Compound & Symmetry & Case & Method & Result & experiment \\
\hline
Pd4GaAs & Pnma, No. 62 & - & r2SCAN & number of 4s electrons per arsenic atom in filled states 1.6; mean energy of the filled arsenic 4s states measured from the Fermi level -12.14 eV; number of 4p electrons per arsenic atom in filled states 3.4; mean energy of the filled arsenic 4p states measured from the Fermi level -4.99 eV & - \\
Rb3AgNi2F9 & C2/m, No. 12 & - & r2SCAN+U & magnetic moment per atom 0.0 μ_B/atom & - \\
Ag2FeInO4 & P-3m1 & - & r2SCAN + spin-orbit coupling & magnetocrystalline anisotropy constant 0.34 MJ/m³; anisotropy energy E_ani 0.23 meV per magnetic atom & - \\
Ag2Zn5Ga4 & C2/m, No. 12 & - & r2SCAN & minimum Zn–Zn interatomic distance 2.59 Å; Ag–Zn nearest-neighbor distance 2.60 Å; Zn–Ga nearest-neighbor distance 2.66 Å & - \\
C3H3IO2 & Cmce & - & r2SCAN+rVV10 & main component Vzz of the EFG tensor at I 104 ×10²¹ V/m²; asymmetry parameter η of the I EFG tensor 0.15; size of the I NMR quadrupolar coupling CQ 1725 MHz; highest-frequency I NQR line 515 MHz & - \\
MgPd3As & C2/m, No. 12 & - & r2SCAN & bulk modulus B0 123 GPa & - \\
Zr5Ru4Ga & P4/mmm & - & r2SCAN & volume 18 Å³/atom & - \\
DyMg2Cu9 & P63/mmc & - & r2SCAN & ε2^inter(0.5 eV) 164; ε2^inter(0.75 eV) 79; ε2^inter(1 eV) 41; ε2^inter(1.25 eV) 23; ε2^inter(1.5 eV) 12; ε2^inter(2 eV) 8.1 & - \\
BaSnP2Se8 & P-3, No. 147 & tin-119 Mössbauer spectra & r2SCAN+rVV10 & Sn Mössbauer isomer shift with respect to CaSnO3 or SnO2 1.75 mm/s; nuclear quadrupole splitting of Sn 0.04 mm/s; main component Vzz of the EFG tensor at Sn -0.52 ×10²¹ V/m²; asymmetry parameter η of the Sn EFG tensor 0.00 & - \\
KReOBr4 & C2/m, No. 12 & - & r2SCAN+rVV10 & main component Vzz of the EFG tensor at K 0.84 ×10²¹ V/m²; asymmetry parameter η of the K EFG tensor 0.79; size of the K NMR quadrupolar coupling CQ 1.22 MHz; highest-frequency K NQR line 0.672 MHz; main component Vzz of the EFG tensor at Re -37.2 ×10²¹ V/m²; asymmetry parameter η of the Re EFG tensor 0.10 & - \\
CsI3 & Pnma, No. 62 & - & r2SCAN + spin-orbit coupling & r²SCAN bandgap including SOC 1.89 eV & band gap = 1.79 eV (single crystal) \\
Ca2Zn4InGa3 & P-4m2, No. 115 & - & r2SCAN & average Bader charge of Ca 1.40 e; average Bader charge of Zn -0.30 e; average Bader charge of In -0.12 e; average Bader charge of Ga -0.49 e & - \\
Sc3Ag3Ge2Si & P-62m, No. 189 & - & r2SCAN & electronic density of states at the Fermi level N(EF) 0.15 per eV per atom & - \\
Ba5AuZn4 & P4/mmm, No. 123 & - & r2SCAN & intraband plasma frequency 4.15 eV; rms Fermi velocity ⟨v_F²⟩^(1/2) 5.06 ×10⁵ m/s; ρλ 15.5 ×10⁻¹⁶ Ω m²; ωp,min 3.88 eV; largest intraband plasma frequency 4.28 eV; resistivity × MFP along the best axis 13.7 ×10⁻¹⁶ Ω m² & - \\
MgTa2Rh3Sb3 & Cc & - & r2SCAN & Ta–Rh nearest-neighbor distance 2.57 Å; Rh–Sb nearest-neighbor distance 2.62 Å; Mg–Rh nearest-neighbor distance 2.75 Å & - \\
Cs2SiOS2 & P-1, No. 2 & - & r2SCAN + spin-orbit coupling & valence-band spin splitting 0.00 meV; VB spin-splitting coefficient α 0.00 eV Å; SOC-induced conduction-band spin splitting 0.00 meV; conduction band spin splitting parameter αc 0.00 eV Å & - \\